Q: What does DFT (PBE) give for RuSi₂ (ruthenium silicide) (Fm3̄m, cubic) (same cell size and shape as CoSi₂)?
A: The N(E) within ~0.2 eV of E_F is 0.606 states/eV per atom and the mean Fermi speed is 6.368 10⁵ m/s.

Q: What does DFT (PBE) give for rock-salt LaO (Fm-3m) (remark: without LO-TO splitting)?
A: The top zone-centre optical mode is 325 1/cm.

Q: What does DFT (PBEsol) give for Cu₂AsCl (P3m1, trigonal) (biaxially strained by -1% in the (0001) plane)?
A: The N(E) within ~0.2 eV of E_F is 0.358 states/eV per atom, the mean Fermi speed is 5.152 10⁵ m/s, the energy difference ΔE with respect to the unstrained lattice is 1.096 meV per atom and the half-trace of the in-plane stress tensor (compression negative) is -0.924 GPa.

Task: estimate the DFT (PBEsol) result for the Mn-Fe compound MnFe₄ (R3̄m, rhombohedral) (remark: doubtful).
Answer: N(E) within ~0.2 eV of E_F 1.588 states/eV per atom

Task: estimate the MS2 result for Bi₂O₂Se (bismuth oxyselenide) (I4/mmm, tetragonal) (uniaxial strain ∥ [001]: -2.4%).
Answer: V/N 18.1 Å³ per atom
Experiment gives unstrained Bi2O2Se (I4/mmm) a volume of 18.49 Å³/atom (diffraction).

Task: estimate the DFT (PBEsol) result for Hf₂ZrTiO₈ (hafnium zirconium titanium oxide) (Pm, monoclinic) (uniaxial strain ∥ [010]: -1.6%).
Answer: energy difference ΔE with respect to the unstrained lattice 2.119 meV per atom and tension-positive uniaxial stress -3.582 GPa

Q: What does DFT-LDA give for Ti₂CN (R3̄m, rhombohedral) (biaxially strained by -3% in the (0001) plane)?
A: The N(E) within ~0.2 eV of E_F is 0.313 states/eV per atom.

Q: What does EAM (force field) give for the Mo-W compound MoW₃ (Fm3̄m, cubic)?
A: The V/N is 15.9 Å³ per atom.

Task: estimate the DFT (PBE) result for Zn₂SSe (P3m1, trigonal).
Answer: V/N 21.8 Å³ per atom

Q: What does DFT-LDA give for Y₂NF₂Br (P6̄m2, hexagonal) (external pressure of 3 GPa)?
A: The V/N is 16.3 Å³ per atom.

Task: estimate the SevenNet-l3i5 (machine-learned potential) result for ScY₂AlO₆ (scandium yttrium aluminum oxide) (R3, rhombohedral).
Answer: lowest optical phonon frequency at Γ (imaginary shown as negative) 151.2 1/cm

Q: What does SevenNet-0 (machine-learned potential) give for Li₂NbBiO₆ (lithium niobium bismuth oxide) (R3̄, rhombohedral) (under biaxial strain of +4.5% in the (0001) plane, other dimensions fixed)?
A: The energy difference ΔE with respect to the unstrained lattice is 30.71 meV per atom and the half-trace of the in-plane stress tensor (compression negative) is 8.427 GPa.

Task: estimate the DFT (r2SCAN) result for MgCd₂BeS₄ (magnesium cadmium beryllium sulfide) (P3m1, trigonal).
Answer: m_h* (harmonic average over directions) 0.574 m_0

Q: What does PET-OMAD-S (machine-learned potential) give for GeBi₂S₂Te₂ (Imm2, orthorhombic) (external pressure of 3 GPa)?
A: The V/N is 27.0 Å³ per atom.

Q: What does SevenNet-0 (machine-learned potential) give for the Ag-Pt-Au compound AgPt₃Au₂ (C2, monoclinic) (biaxially strained by +1.6% in the (001) plane)?
A: The energy difference ΔE with respect to the unstrained lattice is 4.664 meV per atom and the half-trace of the in-plane stress tensor (compression negative) is 2.721 GPa.

Q: What does DFT (r2SCAN) give for TiPtTe4 (P2/m)?
A: The N(E) within ~0.2 eV of E_F is 0.448 states/eV per atom, the DOS spin polarization near E_F is 40.38 % and the maximum atom-resolved spin moment is 0.255 Bohr magnetons.

Task: estimate the GW (G0W0 from PBE) result for NaI (sodium iodide) (Fm3̄m, cubic).
Answer: theoretical bandgap energy 5.60 eV
Experimentally, NaI (Fm-3m) has a band gap of 5.8 eV.

Task: estimate the DFT (PBEsol) result for SrMn₂O₃ (strontium manganese oxide) (Cmmm, orthorhombic).
Answer: V/N 13.0 Å³ per atom

Q: What does SevenNet-l3i5 (machine-learned potential) give for In₂GaP₂Bi (P3m1, trigonal) (biaxially strained by -1% in the (0001) plane)?
A: The V/N is 28.0 Å³ per atom.

Task: estimate the PET-MAD-S 1.6 (machine-learned potential) result for the La-Pd-In compound LaPdIn (P6̄2m, hexagonal).
Answer: V/N 24.2 Å³ per atom

Task: estimate the r2SCAN+D3(BJ) result for YI (yttrium monoiodide) (P3̄m1, trigonal) (remark: without LO-TO splitting).
Answer: top zone-centre optical mode 202 1/cm

Task: estimate the DFT (PBE) result for 2H-CuScO₂ (P6₃/mmc, hexagonal) (biaxially strained by -0.8% in the (0001) plane).
Answer: V/N 12.9 Å³ per atom
Measurements on unstrained CuScO2 (P63/mmc) find a volume of 12.79 Å³/atom (300 K, diffraction).

Q: What does DFT (PBEsol) give for 2H-gallium antimonide (biaxially strained by +2.4% in the (0001) plane)?
A: The V/N is 29.6 Å³ per atom.

Task: estimate the DFT (r2SCAN) result for AgO (silver monoxide) (P4₂/mmc, tetragonal) (biaxially strained by -0.8% in the (001) plane).
Answer: V/N 14.4 Å³ per atom
When unstrained AgO (C2/c) is measured, the volume is 13.33 Å³/atom (diffraction).